Calculated properties

## fluorite-type PtGa2 (Fm-3m)
TPSS results
atomic volume: 17.6 A^3/atom
observed: volume 17.21 Å³/atom (diffraction)

## CdS (R3m)
MS-B86bl results
atomic volume: 26.0 A^3/atom
observed: CdS (F-43m): volume 24.81 Å³/atom (diffraction)

## MgScNO (Pmma)
r2SCAN+D3(BJ)-ATM results
average electron effective mass: 0.73 mₑ

## Li2SnF6 (P-31m)
SG4 results
remark: without LO-TO splitting
highest-frequency Γ mode without LO–TO splitting: 547 1/cm

## Ta5Nb3Pt2 (Amm2)
PET-MAD-S 1.6 (machine-learned potential) results
VRH shear modulus G: 55.50 GPa
Young's modulus E in the Hill approximation: 149.4 GPa
frequency of the highest optical mode at Γ in the computed cell: 206.3 1/cm
mixing energy relative to Ta4Pt and Nb4Pt in the Fmmm structure: -4.969 meV atom⁻¹
Poisson's ratio (Hill): 0.346
polycrystalline longitudinal sound velocity: 3.960 km s⁻¹

## WVTe4 (R3m)
DFT (LDA) results
net spin moment: 0.15 μB per atom

## ordered Sn0.5Ge0.5 (P63mc), uniaxial strain ε = -1% along [0001]
DFT-r2SCAN results
near-Fermi-level density of states (DOS, window half-width ≈ 0.2 eV): 0.026 states/eV per atom
energy difference ΔE with respect to the unstrained lattice: 1.220 meV atom⁻¹
uniaxial stress (tension positive): -1.219 GPa

## CdSiS3 (R-3)
DFT-PBEsol results
average high-frequency dielectric constant: 8.990
static refractive index n(0) averaged over directions: 2.998

## Cu3SbTeS3 (R3m)
DFT-HSE06 results
atomic volume: 21.5 A^3/atom

## Ag2HgGeSSe3 (Cm), +1% biaxial strain parallel to (001)
PET-OMAD-S (machine-learned potential) results
frequency of the lowest Γ-point optical mode (negative values denote imaginary frequencies): 23.23 1/cm

## Zr3As (Pm-3n)
DFT-HSE06 results
Poisson's ratio (Hill): 0.357
polycrystalline longitudinal sound velocity: 4.651 km s⁻¹
transverse sound velocity vt of the polycrystalline aggregate: 2.194 km s⁻¹
θD from elastic constants: 270.2 K

## MgV2O6 (C2/m)
DFT-r2SCAN results
atomic volume: 13.0 A^3/atom
observed: volume 11.28 Å³/atom (diffraction)

## AgCuSc2S4 (I-42m)
DFT-HSE06 results
atomic volume: 22.7 A^3/atom

## Cu2CdSiS2Se2 (Fmm2), external pressure of 1 GPa
DFT-PBEsol results
remark: without LO-TO splitting
highest-frequency Γ mode without LO–TO splitting: 465 1/cm

## Hf2Mn (I4/mmm)
DFT-PBEsol results
near-Fermi-level density of states (DOS, window half-width ≈ 0.2 eV): 1.428 states/eV per atom
⟨vF⟩: 2.461 10⁵ m/s
VRH shear modulus G: 32.35 GPa
Young's modulus E in the Hill approximation: 89.95 GPa
second-order elastic constant C11: 257.1 GPa
second-order elastic constant C12: 76.50 GPa

## PtAg2 (Cmcm)
PET-OMAD-S (machine-learned potential) results
heat of formation: 0.06 eV per atom